Calculated properties

| Compound | Space group | Theory | Result | experiment |
|---|---|---|---|---|
| Tl2VBr4F2 | I4/mmm | r2SCAN+U+rVV10 shifted to the HSE06 gap | n_∞ 2.15; ε_inf 4.61; n(589 nm) 2.29; birefringence in the long-wavelength limit 0.094; refractive-index anisotropy at 589 nm 0.138; E_onset (direct absorption, α = 1/μm) 2.27 eV | - |
| C9H14O3 | P-1 | r2SCAN+rVV10 shifted to the HSE06 gap | n_∞ 1.65; ε_inf 2.72; n(589 nm) 1.68; birefringence in the long-wavelength limit 0.140; refractive-index anisotropy at 589 nm 0.155; Abbe no. 28 | - |
| NaYSi2O6 | P21/c | r2SCAN shifted to the HSE06 gap | n_∞ 1.61; ε_inf 2.61; n(589 nm) 1.63; birefringence in the long-wavelength limit 0.025; refractive-index anisotropy at 589 nm 0.026; Abbe no. 66 | - |
| Tl2MgCdBr6 (thallium magnesium cadmium bromide) | R-3 | r2SCAN+rVV10 shifted to the HSE06 gap | n_∞ 2.05; ε_inf 4.22; n(589 nm) 2.12; birefringence in the long-wavelength limit 0.039; refractive-index anisotropy at 589 nm 0.043; Abbe no. 20 | - |
| Na2SnAs2Se6 | P-3 | r2SCAN+rVV10 shifted to the HSE06 gap | n_∞ 2.88; ε_inf 8.30; n(589 nm) 3.32; birefringence in the long-wavelength limit 0.369; refractive-index anisotropy at 589 nm 0.628; E_onset (direct absorption, α = 1/μm) 1.64 eV | - |
| SrAg2F4 (strontium silver fluoride) | Cmmm | r2SCAN shifted to the HSE06 gap | n_∞ 1.69; ε_inf 2.84; n(589 nm) 1.71; birefringence in the long-wavelength limit 0.013; refractive-index anisotropy at 589 nm 0.015; Abbe no. 36 | - |
| LiYCdBr6 | P-31c | r2SCAN+rVV10 shifted to the HSE06 gap | n_∞ 1.93; ε_inf 3.73; n(589 nm) 1.98; birefringence in the long-wavelength limit 0.014; refractive-index anisotropy at 589 nm 0.016; Abbe no. 26 | - |
| Er2SiO4Se | Pbcm | r2SCAN shifted to the HSE06 gap | n_∞ 2.16; ε_inf 4.68; n(589 nm) 2.24; birefringence in the long-wavelength limit 0.037; refractive-index anisotropy at 589 nm 0.042; Abbe no. 21 | - |
| Cs2PdPt3O6 | R-3m | r2SCAN shifted to the HSE06 gap with spin–orbit coupling | n_∞ 2.60; ε_inf 6.75; n(589 nm) 2.27; birefringence in the long-wavelength limit 0.746; refractive-index anisotropy at 589 nm 0.263; E_onset (direct absorption, α = 1/μm) 1.36 eV | - |
| AgBiCl4 | C2/c | r2SCAN+rVV10 shifted to the HSE06 gap | n_∞ 2.04; ε_inf 4.16; n(589 nm) 2.12; birefringence in the long-wavelength limit 0.074; refractive-index anisotropy at 589 nm 0.096; Abbe no. 18 | - |
| bavsiite (BaVSi2O7) | - | r2SCAN+U shifted to the HSE06 gap | n_∞ 1.75; ε_inf 3.06; n(589 nm) 1.77; birefringence in the long-wavelength limit 0.118; refractive-index anisotropy at 589 nm 0.126; Abbe no. 53 | BaVSi2O7 (suzukiite): refractive index = 1.739 (at 589 nm, single value) |
| Rb2ZrSiO5 | Pnma | r2SCAN shifted to the HSE06 gap | n_∞ 1.81; ε_inf 3.26; n(589 nm) 1.83; birefringence in the long-wavelength limit 0.018; refractive-index anisotropy at 589 nm 0.020; Abbe no. 42 | - |
| NaBaCrF6 (sodium barium chromium fluoride) | P312 | r2SCAN+U shifted to the HSE06 gap | n_∞ 1.45; ε_inf 2.09; n(589 nm) 1.45; birefringence in the long-wavelength limit 0.002; refractive-index anisotropy at 589 nm 0.002; Abbe no. 78 | - |
| Ti2Ni2InBi intermetallic | I-42d | r2SCAN shifted to the HSE06 gap | n_∞ 4.91; ε_inf 24.1; n(589 nm) 4.40; birefringence in the long-wavelength limit 0.013; refractive-index anisotropy at 589 nm 0.114; E_onset (direct absorption, α = 1/μm) 0.88 eV | - |
| LiTl2AlCl6 (lithium thallium aluminum chloride) | Fm-3m | r2SCAN shifted to the HSE06 gap | n_∞ 1.94; ε_inf 3.76; n(589 nm) 1.98; Abbe no. 30; E_onset (direct absorption, α = 1/μm) 5.25 eV; calculated optical absorption onset relative to E_g 0.01 eV | - |
| Cs4Tc6S13 (cesium technetium sulfide) | C2/c | r2SCAN+rVV10 shifted to the HSE06 gap | n_∞ 2.84; ε_inf 8.05; n(589 nm) 3.55; birefringence in the long-wavelength limit 0.108; refractive-index anisotropy at 589 nm 0.408; E_onset (direct absorption, α = 1/μm) 1.76 eV | - |
| KLi6WO6 (potassium lithium tungsten oxide) | R-3m | r2SCAN+U shifted to the HSE06 gap | n_∞ 1.89; ε_inf 3.57; n(589 nm) 1.92; birefringence in the long-wavelength limit 0.027; refractive-index anisotropy at 589 nm 0.029; E_onset (direct absorption, α = 1/μm) 4.32 eV | - |
| MgPtF6 (magnesium platinum fluoride) | C2/m | r2SCAN+rVV10 shifted to the HSE06 gap | n_∞ 1.63; ε_inf 2.67; n(589 nm) 1.65; birefringence in the long-wavelength limit 0.095; refractive-index anisotropy at 589 nm 0.101; Abbe no. 46 | - |
| Tl3UNp2S6 (thallium uranium neptunium sulfide) | C2/m | r2SCAN+rVV10 shifted to the HSE06 gap | n_∞ 3.13; ε_inf 9.82; n(589 nm) 2.71; birefringence in the long-wavelength limit 0.655; refractive-index anisotropy at 589 nm 0.739; E_onset (direct absorption, α = 1/μm) 1.14 eV | - |
| W3MoTe2Se6 | P-6m2 | r2SCAN+rVV10 shifted to the HSE06 gap | n_∞ 3.64; ε_inf 13.2; n(589 nm) 4.19; birefringence in the long-wavelength limit 0.751; refractive-index anisotropy at 589 nm 0.988; E_onset (direct absorption, α = 1/μm) 1.49 eV | - |
| RbPb2YCl8 (rubidium lead yttrium chloride) | P2/m | r2SCAN shifted to the HSE06 gap with spin–orbit coupling | n_∞ 1.86; ε_inf 3.45; n(589 nm) 1.91; birefringence in the long-wavelength limit 0.072; refractive-index anisotropy at 589 nm 0.079; Abbe no. 20 | - |
| RbGe3TaO9 | P-6c2 | r2SCAN shifted to the HSE06 gap | n_∞ 1.71; ε_inf 2.92; n(589 nm) 1.73; birefringence in the long-wavelength limit 0.026; refractive-index anisotropy at 589 nm 0.030; Abbe no. 43 | - |
| CdO | Pm-3n | r2SCAN shifted to the HSE06 gap | n_∞ 2.03; ε_inf 4.10; n(589 nm) 2.12; E_onset (direct absorption, α = 1/μm) 1.56 eV; calculated optical absorption onset relative to E_g 0.00 eV; E_onset (direct absorption, α = 10/μm) 2.11 eV | CdO (Fm-3m): refractive index = 2.49 (at 671 nm, lithium light), electronic permittivity = 5.9 |
| Tl2HgGeTe4 | I-42m | r2SCAN shifted to the HSE06 gap with spin–orbit coupling | n_∞ 3.86; ε_inf 14.9; n(589 nm) 4.07; birefringence in the long-wavelength limit 0.177; refractive-index anisotropy at 589 nm 0.732; E_onset (direct absorption, α = 1/μm) 0.74 eV | - |
| Ba3SrN2F2 | Cm | r2SCAN shifted to the HSE06 gap | n_∞ 2.18; ε_inf 4.76; n(589 nm) 2.39; birefringence in the long-wavelength limit 0.032; refractive-index anisotropy at 589 nm 0.042; E_onset (direct absorption, α = 1/μm) 2.29 eV | - |
| SrInBr2Cl | P21/m | r2SCAN+rVV10 shifted to the HSE06 gap | n_∞ 1.97; ε_inf 3.87; n(589 nm) 2.05; birefringence in the long-wavelength limit 0.032; refractive-index anisotropy at 589 nm 0.044; Abbe no. 16 | - |
| BaZrO3 (barium zirconium oxide) | Imma | r2SCAN shifted to the HSE06 gap | n_∞ 2.04; ε_inf 4.16; n(589 nm) 2.08; birefringence in the long-wavelength limit 0.001; refractive-index anisotropy at 589 nm 0.001; Abbe no. 36 | BaZrO3 (Pm-3m): electronic permittivity = 4 |
| Cd2(BO3)F | Pnma | r2SCAN shifted to the HSE06 gap | n_∞ 1.75; ε_inf 3.06; n(589 nm) 1.77; birefringence in the long-wavelength limit 0.056; refractive-index anisotropy at 589 nm 0.062; Abbe no. 45 | - |
| CoGa2TeO8 | Cmmm | r2SCAN+U shifted to the HSE06 gap | n_∞ 2.29; ε_inf 5.27; n(589 nm) 2.49; birefringence in the long-wavelength limit 0.362; refractive-index anisotropy at 589 nm 0.586; E_onset (direct absorption, α = 1/μm) 2.59 eV | - |
| Rb2CuF6 (rubidium copper fluoride) | I4/mmm | r2SCAN shifted to the HSE06 gap | n_∞ 1.67; ε_inf 2.79; n(589 nm) 2.03; birefringence in the long-wavelength limit 0.046; refractive-index anisotropy at 589 nm 0.449; E_onset (direct absorption, α = 1/μm) 2.07 eV | - |
| YAgS2 | Imma | r2SCAN shifted to the HSE06 gap | n_∞ 2.54; ε_inf 6.46; n(589 nm) 2.72; birefringence in the long-wavelength limit 0.138; refractive-index anisotropy at 589 nm 0.178; E_onset (direct absorption, α = 1/μm) 3.26 eV | - |
| C13H20ClN3O2 | P-1 | r2SCAN+rVV10 shifted to the HSE06 gap | n_∞ 1.73; ε_inf 3.00; n(589 nm) 1.78; birefringence in the long-wavelength limit 0.348; refractive-index anisotropy at 589 nm 0.417; Abbe no. 19 | - |